DFT results

According to rVV10, C10H14N4NiO10 in P-1 (pressurized to 6 GPa) has a volume of 7.7 Å³/atom. When C10H14N4NiO10 (P-1) at ambient pressure is measured, the volume is 9.80 Å³/atom (296 K, diffraction).
According to DFT-HSE06, AuNi2In2 in I4mm (remark: doubtful: it relaxed to a cell whose proportions differ from the given one's by over 8%) has a volume of 16.9 Å³/atom.
At the DFT-PBEsol level, La2Sn2O7 pyrochlore ([110] axis strained uniaxially by -1.5%) shows a volume of 13.8 Å³/atom.
According to r2SCAN+SOC, UReB3 in P63/mmc ([11-20] axis strained uniaxially by +1.6%) has a volume of 11.4 Å³/atom. When unstrained UReB3 (P63/mmc) is measured, the volume is 11.40 Å³/atom (diffraction).
According to r2SCAN-L, Ni2B in P63/mmc has a volume of 9.3 Å³/atom. Experiment gives Ni2B (I4/mcm) a volume of 8.82 Å³/atom (diffraction).
At the DFT-PBEsol level, Hf2GeSiO8 in P2/m shows a volume of 10.5 Å³/atom.
According to DFT-r2SCAN, NiCo3Al4 in P4/mmm has a volume of 11.4 Å³/atom.
At the PET-MAD-S 1.6 (machine-learned potential) level, Ba4Ta2O9 in P63/m ([1-100] axis strained uniaxially by -1.2%) shows a volume of 17.6 Å³/atom. Experiment gives unstrained Ba4Ta2O9 (P63/m) a volume of 17.83 Å³/atom (diffraction).
According to DFT-r2SCAN, LaHfNO2 in Pmma has a volume of 14.0 Å³/atom.
At the GFN1-xTB (tight binding) level, Pb5HgSe6 in C2/m shows a volume of 25.5 Å³/atom.
According to DFT (LDA), In5GaN3As3 in Cm has a volume of 19.9 Å³/atom.
According to HSE06+D3, C4H4O2 in P21 (+1% biaxial strain in the (001) plane) has a volume of 10.3 Å³/atom. In the lab, unstrained C4H4O2 (P21) shows a volume of 10.73 Å³/atom (262 K, diffraction).
At the r2SCAN+rVV10 level, Pb4H6Cl10Si4 in P-1 shows a volume of 25.2 Å³/atom.
At the HISS level, MgAg2Sn in P4/mmm shows a volume of 19.6 Å³/atom.
At the MACE-MPA-0 (machine-learned potential) level, MgSc4Co5 in P4/mmm shows a volume of 15.0 Å³/atom.
According to DFT-HSE06, Sc4FeZn in P4/mmm has a volume of 19.8 Å³/atom.
At the MACE-MPA-0 (machine-learned potential) level, Hg3Zn3S2Se4 in Cm shows a volume of 25.9 Å³/atom.
According to SevenNet-0 (machine-learned potential), Ti3PbO in Pm-3m has a volume of 15.1 Å³/atom.
At the PET-MAD-S 1.6 (machine-learned potential) level, LaZrN2 in R-3m (+2.25% isotropic strain within the (0001) plane) shows a volume of 15.1 Å³/atom.
According to BEEF-vdW, MnFeIr2Co2Ga2 in P-4m2 has a volume of 13.2 Å³/atom.
According to SevenNet-0+D3(BJ) (machine-learned potential), BeMg2SeTe2 in Imm2 has a volume of 26.5 Å³/atom.
According to DFT-PBEsol, Si in C2/m has a volume of 21.5 Å³/atom. Experimentally, Si (Fd-3m) has a volume of 20.02 Å³/atom (300 K, diffraction).
At the DFT-r2SCAN level, Pt5CuZn4 in P4/mmm shows a volume of 14.1 Å³/atom.
At the DFT-PBEsol level, HfZr5C3N3 in Cm shows a volume of 12.2 Å³/atom.
At the DFT-PBEsol level, HfTi2PdNi3P4 in Pm (at 8 GPa) shows a volume of 13.3 Å³/atom.
According to rev-vdW-DF2, Al3B5N5P3 in P3m1 has a volume of 10.6 Å³/atom.
According to DFT-PBEsol, Ta3CaN in Cmcm has a volume of 16.6 Å³/atom.
According to rVV10, CH8N4O4Te in P-1 has a volume of 9.5 Å³/atom.
At the PET-OMat-S (machine-learned potential) level, SrPd2CdAl in I-4m2 shows a volume of 22.2 Å³/atom.
According to r2SCAN+D3(BJ), bcc Ar in Im-3m (pressurized to 6 GPa) has a volume of 24.5 Å³/atom.
According to PET-OMat-S (machine-learned potential), Na2ZrSeO6 in R-3 has a volume of 11.4 Å³/atom.
At the DFT-r2SCAN level, Ba2In5Al3 in P-4m2 (at 2 GPa) shows a volume of 26.4 Å³/atom.